formula; symmetry; experimental value; functional; volume [Å^3/atom]
UO2; Fm-3m; volume = 13.63 Å³/atom (diffraction); r2SCANh; 14
orthorhombic CaSiN2 (calcium silicon nitride); Pbca; volume = 12.11 Å³/atom (150 K, diffraction); HSE; 12
cubic UN (uranium(III) nitride); Fm-3m; volume = 14.62 Å³/atom (diffraction); RPBE; 15
RuSe2; Pa-3; volume = 17.42 Å³/atom (diffraction); r2SCAN+D3; 17
hexagonal magnesium diboride; -; volume = 9.68 Å³/atom (diffraction); optB86b-vdW; 10
γ-CuTi-type TiAg; -; TiAg (P4/mmm): volume = 17.17 Å³/atom (diffraction); r2SCAN+D4; 17
rhombohedral Na2Mg(CO3)2; R-3; volume = 10.52 Å³/atom (diffraction); PBE0; 11
Cr2GeC MAX phase; P63/mmc; -; PBE+D3; 11
matlockite-type BaClF; P4/nmm; volume = 23.56 Å³/atom (diffraction); AM05; 23
skutterudite iridium triantimonide; -; volume = 24.76 Å³/atom (diffraction); r2SCAN+D3; 25
chalcopyrite AISe; -; volume = 27.00 Å³/atom (diffraction); r²SCAN; 28
orthorhombic BaEu2ZnO5; Pnma; volume = 14.48 Å³/atom (diffraction); r2SCAN+D3; 14